First-principles data

* NbTaCr (Imma): MACE-MPA-0 (machine-learned potential) mean atomic volume 16.3 Å³/atom
* orthorhombic Rb3Br2Cl (Cmcm): DFT (LDA) mean atomic volume 34.4 Å³/atom
* In2TeSe (P1): SevenNet-l3i5+D3(BJ) (machine-learned potential) mean atomic volume 29.0 Å³/atom
* rhombohedral LaCoO3: r2SCAN+rVV10 mean atomic volume 10.9 Å³/atom [expt.: LaCoO3 (Pm-3m): volume = 11.15 Å³/atom (diffraction)]
* Ni3Al (Fm-3m): DFT-r2SCAN mean atomic volume 11.0 Å³/atom
* B2 CoFe: DFT-PBEsol mean atomic volume 11.0 Å³/atom [expt.: volume = 11.66 Å³/atom (diffraction)]
* Mg2Hg2Se3Te (P3m1), +1% biaxial strain in the (0001) plane: DFT-r2SCAN mean atomic volume 30.0 Å³/atom
* Co2Si (Fm-3m), +2% biaxial strain in the (001) plane: DFT-PBEsol mean atomic volume 12.0 Å³/atom [expt.: unstrained Co2Si (Pnma): volume = 10.89 Å³/atom (diffraction)]
* trigonal Sn2S3Te (P3m1): DFT (LDA) mean atomic volume 23.6 Å³/atom
* orthorhombic ZnAs (Pbca), -1.6% uniaxial strain along [010]: PET-MAD-S 1.6 (machine-learned potential) mean atomic volume 19.3 Å³/atom [expt.: unstrained ZnAs (Pbca): volume = 19.46 Å³/atom (100 K, diffraction)]
* trigonal AlBP2 (P3m1), at 6 GPa: TM mean atomic volume 14.9 Å³/atom
* rhombohedral Ga3AlP2As2 (R3m), +3% biaxial strain in the (11-20) plane: DFT (LDA) mean atomic volume 21.9 Å³/atom